First-principles data

rev-vdW-DF2 run on orthorhombic Nb₄C₃N (Fmm2) finished: N(E) within ~0.4 eV of EF = 0.658 states/eV per atom
MACE-MPA-0 (machine-learned potential) run on tetragonal Li₃Br₂I (I4/mmm) (remark: without LO-TO splitting) finished: highest Γ-point phonon frequency = 253 cm⁻¹
PBE run on hexagonal CdLuGe (P6₃mc) (remark: doubtful) finished: atomic volume = 21.5 Å^3/atom
PBE run on monoclinic Ni₂PtCo (C2/m) finished: atomic volume = 12.3 Å^3/atom
PBE run on W2VSi6 (C2/m) finished: atomic volume = 13.4 Å^3/atom
PET-MAD-S 1.6+D3(BJ) (machine-learned potential) run on trigonal TiSi₃C₄ (P3m1), biaxial ε∥ = -0.8%, (0001) plane finished: strain energy = 2.260 meV/atom, ⟨σ∥⟩ (tension positive) = -4.231 GPa
r2SCANh run on triclinic MnCuO₂ (P1̄), at 1.5 GPa finished: largest single-site spin moment (m_max) = 3.751 μ_B [lab value: MnCuO2 (triclinic low-temperature crednerite (C-1 setting), P-1) at ambient pressure: ordered moment = 3.03 μB (for Mn, 4 K, neutron powder diffraction)]
HSE06@PBE run on BCT-ZnO, biaxial ε∥ = -0.5%, (001) plane finished: calculated band gap = 2.50 eV [lab value: unstrained ZnO (wurtzite, P63mc): band gap = 3.2 eV]
PBEsol run on trigonal AgK₂Cl₃ (P3̄m1) finished: calculated band gap = 2.70 eV
PBE run on orthorhombic SnZrHf₂O₈ (Pmm2) finished: calculated minimum direct band gap = 2.920 eV
HSE06 run on Sb₂OS₂, isolated sheet, uniaxial strain εyy = +1.2%, y in-plane and ⊥ shortest lattice vector finished: electron affinity χ = 3.16 eV
PET-OMat-S+D3(BJ) (machine-learned potential) run on rhombohedral Fe₂BiLaO₆ (R3) finished: atomic volume = 12.4 Å^3/atom
r2SCAN run on cubic AgAs₂ (Pa3̄) finished: N(E) within ~0.4 eV of EF = 0.449 states/eV per atom
PET-OMAD-S+D3(BJ) (machine-learned potential) run on In2SeS (R3m) finished: atomic volume = 25.9 Å^3/atom
LAK run on orthorhombic Tl₂Zr₃Mg₃ (Amm2) finished: N(E) within ~0.2 eV of EF = 0.671 states/eV per atom
PBE run on orthorhombic Fe₂Co (Fmmm), biaxial ε∥ = -1%, (001) plane finished: lattice constant a = 2.811 Å, cell parameter along the b axis = 4.000 Å, lattice parameter c = 12.15 Å, calculated density = 8.297 g/cc, mean nearest-neighbour distance = 2.444 Å, min. Fe–1NN distance = 2.444 Å